First-principles data

Crystal & Space group & System & Theory & Remark & Result & experiment \\
\hline
rhombohedral MgCN2 & R-3m & - & PBEsol & - & CBM effective mass 0.95 m_0 & - \\
GaSe & - & 2D slab, +0.5% uniaxial strain along a shortest lattice vector & r2SCAN & - & CBM effective mass 0.17 m_0 & - \\
C & - & sheet, -2.4% biaxial strain in its plane & GFN1-xTB (tight binding) & - & wavenumber of the lowest-lying optical phonon at the Brillouin zone centre (negative if imaginary) 729.4 cm^-1 & - \\
trigonal Cd2CaAs2 & P-3m1 & -0.5% biaxial strain in the (0001) plane & PBE & - & strain perpendicular to the (0001) plane 0.345 % & - \\
trigonal VTiCN & P3m1 & - & PBE & - & mean density of states in a window of roughly ±0.2 eV centred on EF 0.749 states/eV per atom; mean Fermi velocity ⟨vF⟩ 2.180 10⁵ m/s; spin polarization near EF 17.96 %; maximum site-projected spin moment 0.369 μ_B & - \\
tetragonal Al6GaBN8 & P-42m & - & PET-OMAD-S (machine-learned potential) & - & wavenumber of the lowest-lying optical phonon at the Brillouin zone centre (negative if imaginary) 188.7 cm^-1 & - \\
tetragonal SnZrHf2Se8 & I-42m & - & r2SCAN & - & formation enthalpy -1.0 eV atom⁻¹ & - \\
tetragonal Al2Ga & I4/mmm & at 5 GPa & MS2 & - & theoretical Eg 0.0 eV & - \\
spinel TiCo2O4 & Fd-3m & - & WC & - & magnetic moment per atom 0.9 Bohr magnetons per atom & - \\
h-BN & - & -1% uniaxial strain along [11-20] & GFN1-xTB (tight binding) & - & CBM effective mass 0.71 m_0 & - \\
tetragonal FeMnCaP2 & I-4m2 & -1% biaxial strain in the (001) plane & PET-OMat-S (machine-learned potential) & - & average volume per atom 15 Å^3/atom & - \\
Ag & - & - & rSCAN & - & average volume per atom 17 Å^3/atom & volume = 17.05 Å³/atom (293 K, diffraction) \\
CdZnO2 & P-4m2 & +3% shear strain between [110] and [001] & WC & without LO-TO splitting & highest phonon wavenumber at q = 0 (without LO–TO splitting) 508 cm^-1 & - \\
monoclinic ordered Hf0.5Ti0.5N & C2/m & +0.8% biaxial strain in the (001) plane & MACE-MPA-0 (machine-learned potential) & - & average volume per atom 11 Å^3/atom & - \\
tetragonal Ga3Ti2 & P4/m & - & r2SCAN & - & average volume per atom 15 Å^3/atom & volume = 15.84 Å³/atom (diffraction) \\
double perovskite WNiBa2O6 & - & - & r2SCAN & - & theoretical Eg 2.5 eV & band gap = 3.2 eV (powder, UV-visible diffuse reflectance) \\
orthorhombic MoW2NbSe8 & Pmm2 & +1.5% biaxial strain in the (010) plane, other dimensions held & r2SCAN+D3(BJ) & - & mean nearest-neighbour (NN) spacing 2.545 Å; minimum first-shell distance around W 2.532 Å; distance from tungsten to the furthest atom in its first coordination sphere 2.553 Å & - \\
La2PtAlGe2 & Imm2 & - & PBE & - & average volume per atom 24 Å^3/atom & - \\
monoclinic NaKH2S2 & Pm & -1.5% biaxial strain in the (001) plane, other dimensions held & HSE06@PBE & - & theoretical Eg 3.9 eV & - \\
B2 ZnAu & - & - & PBEsol & - & average volume per atom 15 Å^3/atom & volume = 15.48 Å³/atom (diffraction) \\
B2 PbSe & - & - & vdW-DF-cx & - & mean Fermi velocity ⟨vF⟩ 4.629 10⁵ m/s; ΔE relative to the B1 phase 195.6 meV/atom & - \\
Na2O & Pn-3m & - & PBE & - & average volume per atom 22 Å^3/atom & Na2O (Fm-3m): volume = 14.25 Å³/atom (diffraction) \\
trigonal Al2YbGdO6 & P-3m1 & - & PBEsol & 4f levels left out & theoretical Eg 3.2 eV & - \\
monoclinic BiCu4As3S4 & Pm & +0.8% biaxial strain in the (001) plane & PBEsol & - & distance from arsenic to the furthest atom in its first coordination sphere 2.555 Å; strain perpendicular to the (001) plane -0.736 % & - \\
BiSbIBr5 & - & 2D slab, +2.25% biaxial strain in its plane & PBE & - & E_strain 2.845 meV/atom; average in-plane stress (tensile positive) 0.356 N/m & - \\
monoclinic Ga2PbO4 & Cc & +1.5% biaxial strain in the (001) plane, other dimensions held & LDA & doubtful & hole effective mass (harmonic mean over directions) 2.385 m_0 & - \\
tetragonal CoMn & P4/mmm & on the lattice of MnPd & PBE & - & magnetic moment per atom 0.6 Bohr magnetons per atom & - \\
rhombohedral Al2CS & R3m & - & SevenNet-l3i5+D3(BJ) (machine-learned potential) & - & single-crystal elastic constant C44 34.50 GPa & - \\
AlN & - & -1.5% biaxial strain in the (0001) plane & LAK & - & average volume per atom 10 Å^3/atom & unstrained AlN (P63mc): volume = 10.43 Å³/atom (diffraction) \\
rhombohedral MgGeN2 & R3m & - & PBE & - & length of lattice vector a 3.234 Å; c 16.30 Å; crystal density 4.215 g/cm3; mean nearest-neighbour (NN) spacing 1.892 Å & MgGeN2 (Pna21): density = 4.41 g/cm³ (X-ray density, X-ray powder diffraction) \\
tetragonal HgLa2GeO6 & P4/mmm & - & PBEsol & - & crystal density 7.925 g/cm3; mean nearest-neighbour (NN) spacing 2.123 Å; length of lattice vector a 4.080 Å; c 8.146 Å; average nearest-neighbor distance at the 6-coordinate Hg site 2.130 Å & - \\
ZrWO5 & I4mm & on the lattice of TiWO5 & LDA & - & theoretical smallest direct gap 1.425 eV & - \\